According to DFT-r2SCAN, Y$_{4}$Ir$_{3}$Ag (P4/mmm) has a bandgap calculated with spin–orbit coupling (SOC) of 0.00 eV. At the DFT-r2SCAN level, Ag$_{2}$SnBi (P4/mmm) shows a bandgap calculated with spin–orbit coupling (SOC) of 0.00 eV. At the DFT-r2SCAN level, MoCrNiIr (Pmmm) shows a bandgap calculated with spin–orbit coupling (SOC) of 0.00 eV. At the DFT-HSE06 level, Nb$_{4}$SiTe$_{4}$ (Pbam) shows a bandgap calculated with spin–orbit coupling (SOC) of 0.09 eV. At the r2SCAN+rVV10 level, YbUTe$_{4}$ (Imm2) shows a bandgap calculated with spin–orbit coupling (SOC) of 0.00 eV. At the DFT-HSE06 level, Li$_{6}$MgSn$_{2}$ (Pnnm) shows a bandgap calculated with spin–orbit coupling (SOC) of 0.00 eV. At the DFT-HSE06 level, PbSn$_{3}$Po$_{4}$ (Cmmm) shows a bandgap calculated with spin–orbit coupling (SOC) of 0.00 eV. According to DFT-r2SCAN, Yb3Cu4Si4 (Immm) has a bandgap calculated with spin–orbit coupling (SOC) of 0.00 eV. At the DFT-HSE06 level, cesium zinc antimonide (CsZn4Sb3) (P4/mmm, #123) shows a bandgap calculated with spin–orbit coupling (SOC) of 0.00 eV. At the DFT-r2SCAN level, UPd2Al3 intermetallic (P6/mmm, #191) shows a bandgap calculated with spin–orbit coupling (SOC) of 0.00 eV. In experiments on it, the band gap is 0 eV (a metal, no gap). At the DFT-HSE06 level, CaMn$_{2}$Cm$_{2}$Ti$_{2}$O$_{12}$ (P1) shows a bandgap calculated with spin–orbit coupling (SOC) of 2.55 eV. According to DFT-r2SCAN, LaYPtZn (Amm2) has a bandgap calculated with spin–orbit coupling (SOC) of 0.00 eV. According to DFT-r2SCAN, Na$_{4}$Rh$_{3}$IrSe$_{8}$ (R$\bar{3}$m) has a bandgap calculated with spin–orbit coupling (SOC) of 0.75 eV. According to DFT-HSE06, Pt$_{5}$SnGe (P4/mmm) has a bandgap calculated with spin–orbit coupling (SOC) of 0.00 eV. At the DFT-HSE06 level, LaAcAg$_{2}$Ge$_{2}$ (P$\bar{3}$m1) shows a bandgap calculated with spin–orbit coupling (SOC) of 0.00 eV. According to DFT-r2SCAN, Sc2Pd9Pt (P4/mmm) has a bandgap calculated with spin–orbit coupling (SOC) of 0.00 eV. At the DFT-r2SCAN level, Sr$_{2}$Os$_{3}$B$_{5}$ (C2) shows a bandgap calculated with spin–orbit coupling (SOC) of 0.00 eV. According to r2SCAN+rVV10, Y$_{6}$Ge$_{3}$TeS$_{2}$ (C2/m) has a bandgap calculated with spin–orbit coupling (SOC) of 0.00 eV. According to r2SCAN+rVV10, AuNb$_{8}$Se$_{20}$ (C2/m) has a bandgap calculated with spin–orbit coupling (SOC) of 0.00 eV. According to DFT-HSE06, AuAsSe (Cm) has a bandgap calculated with spin–orbit coupling (SOC) of 0.00 eV. According to DFT-HSE06, Cs2HgBr (Cmcm) has a bandgap calculated with spin–orbit coupling (SOC) of 0.00 eV. At the DFT-r2SCAN level, Mg$_{2}$Pd$_{4}$Sn$_{3}$ (C2/m) shows a bandgap calculated with spin–orbit coupling (SOC) of 0.00 eV. At the DFT-r2SCAN level, Ti$_{5}$Ru$_{6}$Sn (Immm) shows a bandgap calculated with spin–orbit coupling (SOC) of 0.00 eV. According to DFT-r2SCAN, Zr$_{3}$Ir$_{2}$Cu (Cmmm) has a bandgap calculated with spin–orbit coupling (SOC) of 0.00 eV.